DFT results

AuAs2OF11 [P1], middle pair by PET-OMat-S (machine-learned potential) (remark: doubtful: it includes the strain energy of another functional's geometry) -> pair interaction energy E$_{int}$ (negative values indicate attraction) -0.106 eV
CoPtNiSi3 [R3m], (11-20) surface, 5.6 Å film by HSE06 hybrid DFT -> calculated E$_{g}$ 0.00 eV
HfRuCoAl [F$\bar{4}$3m, no. 216], (110) surface plane, 6.5 Å film by DFT (PBEsol) -> work function φ 4.44 eV
ZrTiCu [I4mm, no. 107] by HSE06 hybrid DFT -> calculated E$_{g}$ 0.00 eV
MgMnBi$_{2}$S$_{4}$Br$_{2}$ [C2/m, no. 12], (100) surface plane, 12.5 Å film by r2SCAN meta-GGA (remark: not the ground state) -> total magnetic moment per atom 0.50 μB per atom
MgCd$_{5}$STe$_{5}$ [P3m1, no. 156] by B1WC -> calculated widest DOS gap near the Fermi level E$_{F}$ 1.592 eV, calculated HOMO-LUMO gap 1.592 eV
Hf$_{2}$ZrPt$_{2}$Se$_{10}$ [Cm, no. 8] by N12-SX -> calculated E$_{g}$ 1.20 eV
Bi$_{3}$GaO$_{6}$ [P2$_{1}$/c, no. 14] by DFT (PBEsol) -> lattice constant a 5.512 angstrom, cell length b 6.165 angstrom, lattice parameter c 9.727 angstrom, mass density 9.539 g cm⁻³, average nearest-neighbour interatomic distance 2.093 angstrom, angle β between the conventional lattice vectors a and c 123.4 degrees
Mo$_{2}$SSe$_{3}$ [Pmn2$_{1}$, no. 31] by r2SCAN+rVV10+SOC -> volume per atom 20.0 Å³/atom
SrTe [P6$_{3}$/mmc, no. 194], (11$\bar{2}$0) surface plane, 11.5 Å film by HSE06 hybrid DFT -> calculated E$_{g}$ 2.60 eV; vs expt.: bulk SrTe (Fm-3m): smallest direct gap = 3.6 eV (optical spectroscopy)
tetragonal Ba2MnWO6 [I4/mmm] by DFT (PBEsol) (remark: not the ground state) -> lattice constant a 5.715 angstrom, lattice parameter c 8.193 angstrom
Rb2VMnF6 [Fm-3m], Ti substituting for V, 1 in 4 by DFT (PBEsol) -> substitution energy -0.78 eV
CrFeSi [F$\bar{4}$3m, no. 216], (110) surface plane, 16.8 Å film by MS2 -> calculated E$_{g}$ 0.00 eV
Mo$_{4}$CoGaSe$_{7}$S [R3m, no. 160] by r2SCAN meta-GGA (remark: doubtful: the cells may differ in a second way, such as a distortion that only some of them made, so their differences needn't come from the stated change) -> formation energy referenced to the F$\bar{4}$3m phases of Mo$_{4}$CoGaS$_{8}$ and Mo$_{4}$CoGaSe$_{8}$ 26.13 meV atom⁻¹
Ti$_{2}$ZrMoSe$_{3}$S$_{5}$ [Cm, no. 8] by MS1 -> D(E) averaged from about 0.4 eV below to about 0.4 eV above E$_{F}$ 0.291 states/eV per atom, spin polarisation of the electronic states near the Fermi level 70.38 %, maximum site-projected spin moment 1.557 μB
MgCd$_{4}$Se$_{5}$, (010) film, about 9 Å thick ({110} on the underlying cubic axes), with S for the outermost Se by HISS -> ionization energy 6.85 eV
Au$_{3}$AgIn$_{5}$ [I$\bar{4}$m2, no. 119], (100) surface plane, 9.2 Å film by DFT (PBEsol) -> work function φ 4.30 eV
PtAgCuAl$_{9}$ [P4mm, no. 99], lead incorporated on the aluminum sublattice ($\mathrm{Pb_{Al}}$) (site 9 of 9), 1 in 36 by rev-vdW-DF2 -> D(E) averaged from about 0.4 eV below to about 0.4 eV above E$_{F}$ 0.302 states/eV per atom
Sn$_{2}$Ge$_{2}$RuP$_{4}$ [P1, no. 1] by PET-OMat-S (machine-learned potential) -> volume per atom 20.6 Å³/atom
TaW2MoP4 [P-6m2], (11-20) surface, 4.8 Å film by HSE06 hybrid DFT -> D(E) averaged from about 0.2 eV below to about 0.2 eV above E$_{F}$ 0.243 states/eV per atom
Hg$_{7}$ZnTe$_{8}$ [Pm, no. 6] by HSE06 hybrid DFT -> calculated HOMO-LUMO gap 0.093 eV
K$_{2}$NaGaAs$_{2}$, (010) film, about 7 Å thick, with Cs for the outermost K by HISS -> calculated E$_{g}$ 1.07 eV
orthorhombic Cd4SSeTe2 [Amm2], point defect Br_Se, 1 in 4 by DFT-LDA -> substitution energy 0.09 eV
Ta4NiP [P4/mcc], (101) surface, 3.8 Å film by DFT (PBEsol) -> work function φ 4.14 eV
1T-PdSe$_{2}$, sheet, 3 layers by HSE06+D3(BJ) -> work function φ 5.16 eV; vs expt.: PdSe2 (puckered pentagonal layered, Pbca): work function = 4.88 eV (film, 20 layers, Kelvin probe force microscopy)
Ir3CuZn4 [I4/mmm], Li substituting for Zn, 12.5% Li by HSE06 hybrid DFT -> D(E) averaged from about 0.4 eV below to about 0.4 eV above E$_{F}$ 0.330 states/eV per atom
Cu$_{2}$ZnI$_{4}$ [P$\bar{4}$2m, no. 111], neutral copper-on-zinc antisite defect ($\mathrm{Cu_{Zn}}$), 28-atom cell by HSE06 hybrid DFT -> calculated widest DOS gap near the Fermi level E$_{F}$ 2.714 eV, calculated HOMO-LUMO gap 0.000 eV; vs expt.: Cu2ZnI4 (I-42m): band gap = 3.1 eV (film, optical absorption)
In$_{3}$Al$_{2}$Sb$_{5}$ [I$\bar{4}$m2, no. 119], (100) surface plane, 6.8 Å film by HSE12s (remark: doubtful: it includes the strain energy of another functional's geometry) -> γ$_{surf}$ 0.54 J/m2
A15 Cr, titanium at a substitutional site ($\mathrm{Ti_{Cr}}$) (14-fold site), 1 in 32 by HSE06 hybrid DFT -> D(E) averaged from about 0.4 eV below to about 0.4 eV above E$_{F}$ 0.450 states/eV per atom
Fe2NiAs [I4/mmm] by DFT (PBEsol) -> formation energy per atom -0.09 eV atom⁻¹
Ra$_{2}$ZrO$_{4}$ [I4/mmm, no. 139], (001) surface plane, 13.8 Å film by r2SCAN meta-GGA -> γ$_{surf}$ 0.46 J/m2
Ga$_{2}$AlN$_{2}$As [Imm2, no. 44], (100) surface plane, 6.8 Å film by MACE-MPA-0 (machine-learned potential) -> γ$_{surf}$ 0.80 J/m2